Simulation summary

- erlichmanite (osmium disulfide): revPBE+D3 average volume per atom 14.6 Å³ per atom; vs lab value: volume 14.79 Å³/atom (diffraction)
- defect chalcopyrite HgIn2Te4 [I-4], on the r2SCAN+rVV10 structure: PBE0 calculated bandgap 1.88 eV; vs lab value: band gap 0.86 eV (defect chalcopyrite (uncertain), 298 K)
- monoclinic chromium(III) chloride: DFT (r2SCAN) local spin moment on Cr 2.72 μ_B; vs lab value: CrCl3 (hexagonal): ordered moment 2.7 μB (for Cr, neutron diffraction)
- C16 copper dialuminide: vdW-DF-cx rigidity modulus μ of the isotropic aggregate 42.2 GPa, E (polycrystalline average) 112 GPa, ν_iso 0.322, elastic modulus C11 185 GPa, elastic modulus C12 67.0 GPa, elastic modulus C13 60.0 GPa; vs lab value: shear modulus 41.4 GPa (4.2 K, ultrasonic pulse-echo), Young's modulus 105 GPa (body-centred tetragonal), Poisson's ratio 0.34 (4.2 K, ultrasonic pulse-echo)
- C15 LaRu2 [Fd-3m, #227]: DFT (r2SCAN) ΔEf -0.10 eV per atom
- sodium bromate (NaBrO3) [P213, #198]: HSE06+D3 Debye temperature (ΘD) 328 K; vs lab value: Debye temperature 217 K (from elastic constants, BrO3 counted as one unit)
- chalcopyrite CuAlS2 [I-42d], on the r2SCAN structure: PBE0 calculated smallest direct gap 3.86 eV; vs lab value: band gap 3.5 eV (chalcopyrite, direct)
- ytterbium phosphide (YbP) [Fm-3m, #225]: AM05 cell length a 5.518 Å; vs lab value: a = 5.551 Å (diffraction)